DFT results

β-TaNO (space group P2₁/c, monoclinic) | DFT (PBEsol) (remark: without LO-TO splitting) | highest-frequency Γ mode without LO–TO splitting 827 1/cm [expt.: highest zone-centre phonon 835 cm⁻¹ (powder, Raman at ambient conditions)]
wurtzite aluminum nitride, under +2.25% shear between [0001] and [11̄00] | r2SCAN meta-GGA | calculated lowest direct band-gap energy E_dir 4.909 eV [expt.: unstrained AlN (2H, P63mc): band gap 6.2 eV (direct)]